1. Bi$_{3}$CsSe$_{5}$ (Pnma), using the r2SCAN-rVV10 relaxed structure: GLLB-SC computed minimum direct energy gap 2.00 eV
2. orthoferrite FeYO$_{3}$, lattice parameters and atomic positions from r2SCAN+U: PBE0 computed minimum direct energy gap 4.42 eV [observed: band gap = 2.58 eV]
3. vysotskite (PdS) (P4$_{2}$/m): r2SCAN computed minimum direct energy gap 0.25 eV [observed: band gap = 1.6 eV]
4. InAgTe$_{2}$ (I-42d): HSEsol computed minimum direct energy gap 0.96 eV [observed: smallest direct gap = 1.12 eV (300 K, absorption)]
5. AuSe (C2/m): HSE06, corrected for spin-orbit coupling computed minimum direct energy gap 1.95 eV
6. orthorhombic GeS (Pnma), on the r2SCAN+rVV10 structure: r²SCANh computed minimum direct energy gap 1.77 eV [observed: smallest direct gap = 1.6 eV (single crystal, room-temperature absorption)]
7. Zn2Mo3O8 (P63mc), on the r2SCAN+U structure: G0W0@HSE06 computed minimum direct energy gap 3.33 eV [observed: smallest direct gap = 1.9 eV (single crystal, photoelectrochemical photocurrent spectrum)]
8. tetragonal BiOI, using the r2SCAN-rVV10 relaxed structure: QSGW with the vertex computed minimum direct energy gap 2.99 eV [observed: smallest direct gap = 1.94 eV (298 K, optical absorption)]
9. Li$_{2}$B$_{4}$O$_{7}$ (I4$_{1}$cd): r²SCAN+D3 computed minimum direct energy gap 6.88 eV [observed: optical gap = 7.3 eV (absorption edge)]
10. EuBa$_{2}$SbO$_{6}$ (Fm-3m): r²SCANh computed minimum direct energy gap 2.62 eV
11. cubic ZrBaO$_{3}$: PBE0 computed minimum direct energy gap 5.73 eV [observed: smallest direct gap = 4.86 eV (cubic perovskite, UV-visible transmittance)]
12. CaI2 (P-3m1): HSE06 computed minimum direct energy gap 5.39 eV
13. Ba8Sn4S15 (Pca21): PBE0 computed minimum direct energy gap 3.67 eV [observed: band gap = 2.31 eV (orthorhombic)]
14. rock-salt CaTe (Fm-3m), using the r2SCAN-rVV10 relaxed structure: B3LYP computed minimum direct energy gap 3.99 eV
15. InRbS$_{2}$ (C2/c), using the r2SCAN-rVV10 relaxed structure: DD-RSH-CAM with spin-orbit coupling computed minimum direct energy gap 4.25 eV
16. CaPtO3 (Cmcm): rev-vdW-DF2 computed minimum direct energy gap 1.32 eV
17. BiSeI (Pnma): HSEsol computed minimum direct energy gap 2.16 eV [observed: BiSeI (Pnma): smallest direct gap = 1.39 eV (film, room-temperature photoluminescence peak)]
18. α-Cs3Sb2Cl9 (P321), on the r2SCAN+rVV10 structure: HSE06 computed minimum direct energy gap 2.99 eV [observed: Cs3Sb2Cl9 (orthorhombic beta phase, Pnma): optical gap = 2.86 eV (UV-vis absorption)]
19. columbite Nb$_{2}$NiO$_{6}$: r²SCAN+D3 computed minimum direct energy gap 2.42 eV [observed: band gap = 2.2 eV (columbite-type orthorhombic)]
20. antifluorite K$_{2}$S, using the r2SCAN-rVV10 relaxed structure: an optimally tuned hybrid computed minimum direct energy gap 5.08 eV
21. B2 CsI, using the r2SCAN-rVV10 relaxed structure: HSE06 computed minimum direct energy gap 5.05 eV [observed: band gap = 6.4 eV (host lattice of activated phosphor)]
22. orthorhombic I (Cmce), using the r2SCAN-rVV10 relaxed structure: QSGW computed minimum direct energy gap 2.74 eV [observed: band gap = 1.3 eV]
23. ZnHoCsTe$_{3}$ (Cmcm), using the r2SCAN-rVV10 relaxed structure: HSE06 (remark: 4f levels left out) computed minimum direct energy gap 2.10 eV [observed: band gap = 2.12 eV (approximate value)]
24. rhombohedral CsGeBr3 (R3m): HSE06+D3 computed minimum direct energy gap 1.40 eV